- Sn2SiGe3 [Imm2], -0.5% biaxial strain in the (001) plane: GGA-PBEsol V/N 25.9 A^3/atom
- Au2S (digold sulfide) [Pn-3m]: GGA-PBE lowest zone-center optical phonon frequency (negative if imaginary) 29.78 cm-1
- zinc-blende ZnS [F-43m]: GGA-PBEsol energy per atom referenced to the P63mc structure -0.74 meV per atom
- SnHfTe4 [P-4m2]: GGA-PBE (remark: doubtful: it includes the strain energy of another functional's geometry) heat of formation -0.24 eV/atom
- AgNiCu2 [R-3m], on the lattice of CoNiCu2: GGA-PBEsol density of states N(E) averaged over approximately E_F ± 0.2 eV 0.458 states/eV per atom, average Fermi velocity 6.042 10⁵ m/s, direction-averaged Drude plasma frequency 6.819 eV, Drude ħω_p (ab-plane component) 7.013 eV, c-axis unscreened plasma energy 6.414 eV, directionally averaged resistivity–mean free path product 7.346 10⁻¹⁶ Ω m²
- AlInNSb [Pmm2]: GGA-PBE density of states N(E) averaged over approximately E_F ± 0.2 eV 0.310 states/eV per atom, polycrystalline shear modulus in the Voigt-Reuss-Hill approximation 24.53 GPa, Young's modulus (Voigt–Reuss–Hill average) 65.72 GPa
- Pt2Ni2GeSi3 [Pm]: GGA-PBE density of states N(E) averaged over approximately E_F ± 0.4 eV 0.283 states/eV per atom
- Zr3CN2 [C2/m]: PET-OMAD-S (machine-learned potential) polycrystalline shear modulus in the Voigt-Reuss-Hill approximation 143.6 GPa, Young's modulus (Voigt–Reuss–Hill average) 357.0 GPa, Voigt-Reuss-Hill Poisson ratio ν_VRH 0.243, polycrystalline longitudinal sound velocity 7.679 km/s, aggregate shear-wave velocity V_S 4.473 km/s, θ_D from the mean sound velocity 643.5 K
- VMoSe4 [P-6m2], on the lattice of MoVS4: PBE+D3(BJ) ⟨d_NN⟩ 2.455 Å, ⟨d⟩ from the Se site to its 3 NNs 2.455 Å
- Ru2NbVN4 [Cm]: GGA-PBE cell parameter a 5.756 Å, lattice parameter b 5.548 Å, unit-cell edge length c 5.692 Å, mass density 8.325 g/cc, ⟨d_NN⟩ 2.061 Å, conventional unit cell angle β 118.1 degrees
- Bi2Te3 (dibismuth tritelluride) [R-3m]: PBE+D3 V/N 34.5 A^3/atom; vs measured: volume = 33.87 Å³/atom (diffraction)
- MgSn3O4 [P4mm]: DFT-LDA electron effective mass 0.42 m0